Compound  Symmetry  Functional  Result  lab value
KH2SeI  Pmma, No. 51  HSE06 hybrid DFT  calculated Eg 4.65 eV  -
Zn4P6ON12  I-43m, No. 217  r2SCAN meta-GGA  average Bader charge of Zn 1.28 e; average Bader charge of P 3.65 e; average Bader charge of O -1.27 e; average Bader charge of N -2.14 e  -
Y5NiPb3  P63/mcm  r2SCAN meta-GGA  cell volume per atom 27.0 Å³/atom  -
AlCu2BS4  I-4, No. 82  r2SCAN meta-GGA  shear modulus G 49.9 GPa; Young's modulus 129 GPa; Poisson's ratio 0.29; theoretical density 3.77 g/cm3; bulk modulus 103 GPa; universal elastic anisotropy (AU) 0.59  -
C3H9Br2N  P21/c, No. 14  HSE06 hybrid DFT  calculated Eg 5.72 eV  -
BiRhCa  Pnma, No. 62  r2SCAN meta-GGA  shear modulus G 26.8 GPa; Young's modulus 72.2 GPa; Poisson's ratio 0.35; theoretical density 8.43 g/cm3; bulk modulus 76.4 GPa; universal elastic anisotropy (AU) 0.39  -
orthorhombic gallium ferrite  -  r²SCAN+U  shear modulus G 76.6 GPa; Young's modulus 203 GPa; Poisson's ratio 0.32; theoretical density 5.51 g/cm3; bulk modulus 192 GPa; universal elastic anisotropy (AU) 0.10  density = 5330 kg/m³, bulk modulus = 226 GPa (Pc2_1n)
MoGdO5  P21/c, No. 14  r2SCAN meta-GGA  antiferromagnetic-to-paramagnetic transition temperature 1.0 K; TMF 3.6 K; Curie–Weiss temperature -3.6 K; bandwidth of spin-wave excitations 0.26 meV; maximum spin-wave velocity 0.11 km s⁻¹  -
bcc iron  -  r2SCAN meta-GGA  calculated Eg 0.00 eV  band gap = 0 eV (a metal, no gap)
Zn2CaF6  P-31m, No. 162  HSE06 hybrid DFT  calculated minimum direct band gap 7.54 eV; calculated band gap in the presence of spin-orbit coupling 7.25 eV  -
IrSr2BaO6  P21/c, No. 14  r2SCAN meta-GGA  antiferromagnetic-to-paramagnetic transition temperature 38 K; TMF 57 K; Curie–Weiss temperature -109 K; bandwidth of spin-wave excitations 14 meV; maximum spin-wave velocity 11 km s⁻¹; slowest spin-wave velocity vsw 4.1 km s⁻¹  -
V7Ti  R-3m, No. 166  r²SCAN with spin–orbit coupling  Ti orbital moment for magnetization along the c axis -0.008 Bohr magnetons; orbital moment per Ti atom (M ∥ a) -0.009 Bohr magnetons  -
Sr6YGaB6O18  R-3, No. 148  r2SCAN meta-GGA  average Bader charge of Sr 1.66 e; average Bader charge of Y 2.29 e; average Bader charge of Ga 2.05 e; average Bader charge of B 2.39 e; average Bader charge of O -1.59 e  -
Cs2TiI4Cl2  C2/m  r²SCAN with spin–orbit coupling  SOC-induced valence-band spin splitting 0.00 meV; valence-band spin-splitting constant 0.00 eV Å; spin splitting ΔCB 0.00 meV; spin-splitting strength α in the conduction band 0.00 eV Å  -
BiAsTeSe2  R3m, No. 160  r²SCAN+rVV10 shifted to the HSE06 gap  calculated excess of the optical onset over the energy gap 0.37 eV; direct absorption edge (α = 10 μm⁻¹) 1.46 eV; direct optical absorption coefficient α at λ = 589 nm 67 per μm; photovoltaic efficiency limit of a 0.5 μm film from direct optical transitions 18.5 %  -
Ni12GeB5  Immm  r2SCAN meta-GGA  (ρλ)_max (worst transport axis) 19.6 ×10⁻¹⁶ Ω m²  -